Crystal	Symmetry	Functional	ΔE$_{f}$ [eV per atom]	expt.
TaPt$_{3}$	P2$_{1}$/m, no. 11	LAK	-0.73	-
CeSn3	Pm-3m	r²SCAN	-0.54	formation enthalpy -234 kJ/mol (give or take 0.021, by direct calorimetry)
LiMgPO$_{4}$	Pnma, no. 62	GGA-PBEsol	-2.62	-
K2Si2O5	Cc	SCAN	-2.76	formation enthalpy -2508.7 kJ/mol (monoclinic, 298 K)